Calculated properties

| Crystal | Symmetry | Case | lab value | Method | Remark | Result |
|---|---|---|---|---|---|---|
| cubic Li3Ga | Fm-3m | - | - | rMS-RPBEl | - | ΔE_f -0.2 eV/atom |
| trigonal SrZn2P2 | P-3m1 | at 3 GPa | - | PET-MAD-S 1.6 (machine-learned potential) | - | average lattice thermal conductivity at 300 K 12.31 W/(m K); κ_L (⊥ c, 300 K) 13.57 W/(m K); lattice thermal conductivity parallel to c (300 K) 9.784 W/(m K); average κ_L at 300 K (isotopically pure) 13.33 W/(m K) |
| cubic trivanadium silicide | - | -0.8% uniaxial strain along [111] | - | PBEsol | - | lowest zone-center optical phonon frequency (negative if imaginary) 107.1 cm-1 |
| orthorhombic K4Na3LiS2Se2 | Fmm2 | - | - | LDA | - | enthalpy of mixing ΔH_mix from the P4mm end members K2Li2SSe and K2Na2SSe 12.88 meV/atom |
| monoclinic B4N3P | Pm | - | - | PET-OMat-S (machine-learned potential) | - | atomic volume 7 Å³/atom |
| VNbP2 | Pmc21 | on the lattice of VWP2 | - | r2SCAN+SOC | - | mean density of states in a window of roughly ±0.2 eV centred on E_F 0.395 states/eV per atom |
| monoclinic Sc2GaAlN4 | P2/m | -1% uniaxial strain along [100] | - | PET-OMat-S (machine-learned potential) | - | energy relative to the unstrained structure 0.924 meV/atom; uniaxial stress (+ tensile, − compressive) -2.927 GPa |
| Mg2LaCu | F-43m | - | - | PBEsol | - | bulk modulus B 51 GPa |
| tetragonal IrNi2MgB | P4/mmm | - | - | PBEsol | without LO-TO splitting | top zone-centre optical mode 715 cm-1 |
| orthorhombic Mg2ZnO3 | Immm | - | - | r2SCAN | - | static relative permittivity 13 |
| tetragonal Mn2CoZn | P4mm | - | - | PET-OMat-S (machine-learned potential) | - | ΔE_f 0.0 eV/atom |
| A-lanthanum sesquioxide | - | -1.5% uniaxial strain along [1-100] | unstrained La2O3 (P-3m1): highest zone-centre phonon = 408 cm⁻¹ (single crystal, Raman spectroscopy) | r2SCAN | without LO-TO splitting | top zone-centre optical mode 443 cm-1 |
| perovskite KZnF3 | Pm-3m | +3% biaxial strain in the (001) plane, other dimensions held | unstrained KZnF3 (cubic perovskite, Pm-3m): highest zone-centre phonon = 440 cm⁻¹ (highest of three infrared-active f1u modes, infrared absorption) | PBEsol | without LO-TO splitting | top zone-centre optical mode 406 cm-1 |
| triclinic Al5Ge3 | P1 | - | - | MACE-MPA-0 (machine-learned potential) | - | isotropic shear modulus μ (Hill approximation) 13.89 GPa; isotropic Young's modulus in the Voigt–Reuss–Hill (VRH) scheme 37.74 GPa; Poisson's ratio from the Hill-averaged bulk and shear moduli 0.359; aggregate compressional wave velocity V_P 4.241 km s⁻¹; transverse wave speed c_T in a polycrystalline solid 1.991 km s⁻¹; Debye temperature from elastic wave velocities 242.2 K |
| TaV2W3 | Amm2 | on the lattice of TaNb2W3 | - | r2SCAN | - | ⟨d_NN⟩ 2.764 angstrom; average of the 14 shortest interatomic distances from the V site 2.983 angstrom |
| orthorhombic Ba3CaSn2Bi2 | Fmmm | - | - | r2SCAN | - | atomic volume 36 Å³/atom |